Simulation summary

Formula, Space group, System, Functional, Result, measured
ordered Mg0.4Zn0.6Se0.8Te0.2, Imm2, 4 GPa, r2SCAN, longest distance from Zn to its first shell of neighbours 2.561 Å; change in volume -6.153 %, -
ordered Mg0.5Zn0.5SiSb1.5P0.5, P1, uniaxial strain ∥ [001]: -0.8%, PBEsol, lowest optical phonon at the zone centre (negative if imaginary) 51.02 cm⁻¹, -
NbW3VC5, P3m1, -, PBEsol, elastic constant C33 861.6 GPa; elastic constant C44 170.0 GPa; Poisson's ratio (Hill average) 0.262; longitudinal speed of sound in a polycrystal 7.150 km/s; transverse speed of sound in a polycrystal 4.064 km/s; elastic Debye temperature 619.1 K, -
ordered In0.8Ga0.2N, I-4, -, HSE06, computed band gap 0.88 eV, "In0.8Ga0.2N (alloy, P63mc): band gap 0.98 eV (film, 10 K, photoluminescence)"